Pt5Ga3 (Pbam), -3% uniaxial strain along [001] by r²SCAN+SOC → average DOS within approximately ±0.4 eV of the Fermi level 0.273 states/eV per atom
Al2SeS, sheet by r²SCAN → orientationally averaged effective hole mass (harmonic average) 2.623 m_0
AlBrI₂ (P1̄, No. 2), at 2 gigapascals by BEEF-vdW → calculated E_g (direct) 2.936 eV
Mg₂RuCu (P4/mmm, No. 123) by PBEsol+DMFT → calculated band gap 0.00 eV
Cr3VAl4 (P4/mmm) by WC → net magnetic moment μ 1.08 Bohr magnetons per atom
Y2Au4In3 (P-3m1) by HSEsol → calculated band gap 0.00 eV
HP1-SiS2 (P21/c) by HSE06+D3 → mean atomic volume 23.9 Å3/atom [measured: SiS2 (I-42d): volume 21.34 Å³/atom (diffraction)]
C6H4S4 (P-1), at 0.5 GPa by CHGNet 0.3.0+D3(BJ) (machine-learned potential) → mean atomic volume 13.4 Å3/atom [measured: C6H4S4 (P-1) at ambient pressure: volume 14.46 Å³/atom (100 K, diffraction)]
Ti₆In₆P₂N (C2/m, No. 12) by r²SCAN → mean atomic volume 19.0 Å3/atom
ScTi₂Fe₃ (P4/mmm, No. 123) by PBEsol → heat of formation -0.35 eV/atom
Nb₃Ru₄Sn (R3̄m, No. 166) by PBEsol (remark: doubtful: the average over energy may be far from the value at the Fermi level itself, and can even change the other way) → average DOS within approximately ±0.2 eV of the Fermi level 1.210 states/eV per atom
RuCoSi₄ (R3̄m, No. 166), at 20 gigapascals by r²SCAN → mean atomic volume 12.5 Å3/atom
MgHfO₃ (P4mm, No. 99) by r²SCAN → mean atomic volume 13.5 Å3/atom
Rb2KNb3O9 (P3m1), at 12 GPa by HSE06 → calculated band gap 3.45 eV
RbKCu4Cl4I2 (Pm) by PET-MAD-S 1.6 (machine-learned potential) → bulk modulus K 16 GPa
O1-NiO₂, +2.25% [112̄0]/[11̄00] shear strain by r²SCAN+rVV10 (remark: doubtful) → CBM effective mass 0.76 m_0
UCuGa (P6₃/mmc, No. 194) by PBEsol (remark: without LO-TO splitting) → ω_max(Γ) 194 cm-1
CsRbAg₆Te₄ (C2/m, No. 12), +1.6% [001] uniaxial strain by PBEsol → total energy per atom referenced to zero strain 0.383 meV/atom, uniaxial tensile stress (negative in compression) 0.216 GPa
Sr₃TiFe₂O₉ (P4/mmm, No. 123), -1.6% [110] uniaxial strain by PET-OMat-S (machine-learned potential) → mean atomic volume 11.9 Å3/atom
TaNb₂S₃Se₃ (P3m1, No. 156) by LDA (remark: doubtful: it includes the strain energy of another functional's geometry) → heat of formation -1.02 eV/atom
HfFe₂ (Fd3̄m, No. 227), at the lattice parameters of HfMo₂ by PET-OMat-S (machine-learned potential) (remark: without LO-TO splitting) → ω_max(Γ) 114 cm-1
MoRhCo6 (P4/mmm) by PET-OMat-S (machine-learned potential) → lowest zone-center optical phonon frequency (negative if imaginary) 140.2 cm-1
ZnPo (Fm-3m) by LDA → bulk modulus K 62 GPa
Hf₂VCr₂N₅ (R3m, No. 160) by r²SCAN (remark: doubtful) → average DOS within approximately ±0.2 eV of the Fermi level 0.318 states/eV per atom, spin polarization P close to the Fermi level -83.99 %
Zr3CrAl2C2 (P3m1) by BEEF-vdW → heat of formation -0.49 eV/atom
Y₄Ag₄Se₃STe₄ (Pm, No. 6) by PBEsol → orientationally averaged effective hole mass (harmonic average) 0.727 m_0
ScCu2Zn (Pm-3m) by LDA (VWN) (remark: doubtful: it includes the strain energy of another functional's geometry) → energy per atom referenced to the Fm3̄m atomic arrangement 71.09 meV/atom
NbAu₇ (Fm3̄m, No. 225) by PBEsol (remark: without LO-TO splitting) → ω_max(Γ) 160 cm-1
Tl₂MnSnTe₄ (I4̄2m, No. 121), (001) biaxial strain, ε = -1% by r²SCAN → cell length a 8.559 Å, lattice parameter c 7.170 Å, crystal density 6.910 g/cc, mean nearest-neighbour (NN) spacing 2.982 Å, minimum first-shell coordination distance d_min of Mn 2.782 Å, first-shell Mn bond distance (max.) 2.782 Å [measured: unstrained Tl2MnSnTe4 (I-42m): a = 8.45, c = 7.108 Å (175 K, diffraction)]
Gd3SnC (Pm-3m), on the lattice of Gd3SnO by HSE06 → net magnetic moment μ 4.34 Bohr magnetons per atom
CdGeCl6 (R-3), on the lattice of CdSnCl6 by HSE06 → bulk modulus K 16 GPa
FeSi (P21/c), +1.6% uniaxial strain along [100] by PBEsol+DMFT → largest lasting magnetic moment of any d shell in the paramagnetic regime 0.433 μ_B, max. d-shell μ_inst 1.686 μ_B, mass enhancement m*/m 1.553